Crystal & Space group & Case & experiment & Functional & Remark & Highest zone-center phonon frequency [cm⁻¹] \\
\hline
CaAgZn2 & R3m & - & - & HSE06 & without LO-TO splitting & 184 \\
VS2 & P42/mnm & - & VS2 (P-3m1): highest zone-centre phonon = 390 cm⁻¹ (powder, 5 K, far-infrared absorption in a CsI pellet) & PBEsol & without LO-TO splitting & 432 \\
ScCu$_{4}$Cd & F$\bar{4}$3m, #216 & - & - & r2SCAN & without LO-TO splitting & 304 \\
MnPt$_{3}$Ga$_{2}$ & P$\bar{3}$m1, #164 & - & - & HSE12 & not the ground state; without LO-TO splitting & 216 \\
MgGeN$_{2}$ & R3m, #160 & - & - & PET-MAD-S 1.6 (machine-learned potential) & without LO-TO splitting & 854 \\
K$_{2}$CdSiTe$_{4}$ & I$\bar{4}$2m, #121 & +2.4% shear deformation between [110] and [001] & - & r2SCAN & without LO-TO splitting & 342 \\
BaCuSn & Imm2, #44 & - & - & PBEsol & without LO-TO splitting & 148 \\
Pb$_{4}$CdSTe$_{4}$ & R$\bar{3}$m, #166 & biaxially strained by -0.8% in the (0001) plane & - & PBEsol & without LO-TO splitting & 188 \\
SrZnO$_{2}$ & R$\bar{3}$m, #166 & 3 GPa & - & PBEsol+D3(BJ)+U & without LO-TO splitting & 789 \\
TiIrRhCd & F$\bar{4}$3m, #216 & - & - & PBEsol & without LO-TO splitting & 209 \\
In$_{2}$PdNi & P4/mmm, #123 & - & - & r2SCAN & without LO-TO splitting & 190 \\
MnRh$_{2}$Al$_{3}$ & P4/mmm, #123 & biaxially strained by +1% in the (110) plane & - & r2SCAN & without LO-TO splitting & 389 \\
Ti$_{2}$CuAl & P4/mmm, #123 & - & - & r2SCAN & without LO-TO splitting & 368 \\
BaPtAu$_{4}$ & Cmmm, #65 & 4 GPa & - & PBEsol & without LO-TO splitting & 193 \\
InNbO$_{4}$ & C2/m, #12 & - & InNbO4 (P2/c): highest zone-centre phonon = 817 cm⁻¹ (powder, Raman spectroscopy) & r2SCAN & without LO-TO splitting & 896 \\
ZnNiGaAl & P4mm, #99 & - & - & HSE06 & without LO-TO splitting & 352 \\